Calculated properties

According to r²SCAN, Pb substituting for Sn in Sr2Pt4Ga3Sn in P-4m2 (1 in 4) has a substitution energy E_sub of 0.8 eV.

At the r²SCAN level, neutral V_B in Zr₂HfB₆ in P3̄1m, No. 162 (27-atom cell, from the pure elements) shows a defect formation energy of 3.5 eV.

At the rMS-RPBEl level, neutral Zr_Ga in GaCoRuZr in F4̄3m, No. 216 (32-atom cell) shows an electronic density of states near the Fermi level (within about 0.4 eV) of 0.406 states/eV per atom.

According to PBEsol, μ-Fe₆Ta₇(101̄1) surface (12.5 Å film) has a net magnetic moment μ of 0.6 μ_B/atom.

According to PBEsol, Ti_Mo in molybdenum (Mo) (1 in 32) (remark: doubtful) has a substitution energy E_sub of -1.0 eV.

At the HSE06 level, neutral V_S (site 2 of 3) in ordered ZnS₀.₅Se₀.₅ in Cm, No. 8 (36-atom cell) shows a theoretical largest energy gap near the Fermi level of 2.359 eV and a theoretical energy gap between occupied and unoccupied states of 2.359 eV.

At the HSE06 level, clinopyroxene FeCaGe₂O₆ shows a theoretical electronic band gap of 1.8 eV.

At the r²SCAN level, SnAl₃Pt₄Y₂ in C222, No. 21 shows an electronic density of states near the Fermi level (within about 0.4 eV) of 0.435 states/eV per atom.

At the HSE06+SOC level, a neutral Zr-on-Na antisite in NaAu3ZrTe4 in P-43m (36-atom cell) (remark: doubtful) shows a theoretical largest energy gap near the Fermi level of 0.491 eV, a total magnetic moment per cell of 2.992 μ_B and a maximum local spin moment of 0.992 μ_B.

According to PBEsol, CuIr(001) surface in P4/nmm, No. 129 (14.0 Å film) has an electronic density of states near the Fermi level (within about 0.2 eV) of 1.139 states/eV per atom.

When undoped ScCuO2 (3-layer polytype, R-3m) is measured, the optical gap is 3.88 eV (powder, UV-vis absorption spectra). According to PBEsol, Bi substituting for Cu in delafossite ScCuO2 in R-3m (1 in 7) (remark: doubtful) has a theoretical largest energy gap near the Fermi level of 0.814 eV.

At the PBEsol level, Bi₂HfSb in Cmc2₁, No. 36 shows a speed of sound (longitudinal, polycrystalline) of 3.297 km s⁻¹, a speed of sound (shear waves, polycrystal) of 1.816 km s⁻¹ and a θD from the mean sound velocity of 203.6 K.

At the HSE06 level, Ga₃Zn₃Hf in R3̄m, No. 166 shows an electronic density of states near the Fermi level (within about 0.4 eV) of 0.219 states/eV per atom.

According to PET-OMAD-S (machine-learned potential), the (100) surface of YCu2Si2 in I4/mmm (7.9 Å film) has an E_surf of 1.7 J/m2.

At the PET-MAD-S 1.6 (machine-learned potential) level, AcNaPo₂(112̄0) surface in R3̄m, No. 166 (4.8 Å film) shows an E_surf of 0.5 J/m2.

According to LDA, ReWTe₄ in P1̄, No. 2 (remark: doubtful: it includes the strain energy of another functional's geometry) has an E_f of 0.0 eV per atom.

According to vdW-DF2, VWMoSe₆ in Cm, No. 8 has a net magnetic moment μ of 0.1 μ_B/atom.

According to HSE03, NiRuScSi₂ in I4̄m2, No. 119 has an electronic density of states near the Fermi level (within about 0.4 eV) of 0.340 states/eV per atom.

According to r²SCAN, a neutral Ga vacancy in Sr3TaGa2O9 in P-3m1 (30-atom cell, from the pure elements) has a defect formation energy of 10.9 eV.

At the PBEsol level, GaCo₂Y₂ in Cmmm, No. 65 shows a speed of sound (longitudinal, polycrystalline) of 4.661 km s⁻¹, a speed of sound (shear waves, polycrystal) of 2.466 km s⁻¹ and a θD from the mean sound velocity of 311.5 K.

At the MACE-MPA-0 (machine-learned potential) level, As_O (next to 3 Ca and 3 Mg) in MgCa₂O₃ in P3̄m1, No. 164 (1 in 12) shows a substitution energy E_sub of 7.1 eV.

According to PBEsol, Sn₂Rh₆Ti₃Ge in Immm, No. 71 has an atomic volume of 15 Å3/atom.

At the SevenNet-0 (machine-learned potential) level, Cu₂Y₂O₅(100) surface in C2/m, No. 12 (11.5 Å film) shows an E_surf of 0.6 J/m2.

At the PBEsol level, the (10-11) surface of SnTe2 in P-3m1 (9.3 Å film) shows an E_surf of 0.5 J/m2.